Task: estimate the hybrid DFT (HSE06) result for the Cs2VF4 (100) surface (I4/mmm) (10.6 Å film) (remark: not the ground state).
Answer: computed VBM–CBM gap 1.75 eV

Task: estimate the evGW0@r2SCAN result for Ca3Mg6Sb2PAs3 (P31m).
Answer: computed VBM–CBM gap 2.08 eV

Task: estimate the hybrid DFT (HSE06) result for the (010) surface of Zr6C5O (C2/m) (4.9 Å film).
Answer: computed VBM–CBM gap 0.00 eV

Q: What does HSE12 give for a 2D sheet of ordered MoSe0.5Te1.5 (C2/m) (2 layers)?
A: The computed VBM–CBM gap is 1.62 eV.

Task: estimate the HSEsol result for the La3IrAu (110) surface (Cmcm) (11.9 Å film).
Answer: computed VBM–CBM gap 0.00 eV

Task: estimate the DFT (r2SCAN) result for NiSbS (P213).
Answer: computed VBM–CBM gap 0.00 eV
Experiment gives it a band gap of 0 eV (metallic, no gap).

Q: What does HISS+SOC give for the Li6UO6 (10-11) surface (R-3m) (15.5 Å film)?
A: The computed VBM–CBM gap is 4.76 eV.

Q: What does HSE06+D3(BJ) give for a sheet of VPt2S4Te2 (C2/m) (2 layers)?
A: The computed VBM–CBM gap is 0.00 eV.

Task: estimate the vdW-DF3-opt2 result for the Pd2Si (311) surface (Fm-3m) (11.9 Å film).
Answer: computed VBM–CBM gap 0.00 eV
Experimentally, bulk Pd2Si (P-62m) has a band gap of 0 eV (a metal, no gap).

Task: estimate the r2SCAN+SOC result for the (101) surface of Ta2Al (I4/mcm) (9.9 Å film).
Answer: computed VBM–CBM gap 0.00 eV
When bulk Ta2Al (P42/mnm) is measured, the band gap is 0 eV (metallic, no gap).

Task: estimate the DFT (PBEsol) result for the CoNiCu2 (11-20) surface (P-6m2) (6.2 Å film).
Answer: computed VBM–CBM gap 0.00 eV

Q: What does evGW0@r2SCAN give for ScGeSbTe4 (Cm)?
A: The computed VBM–CBM gap is 0.71 eV.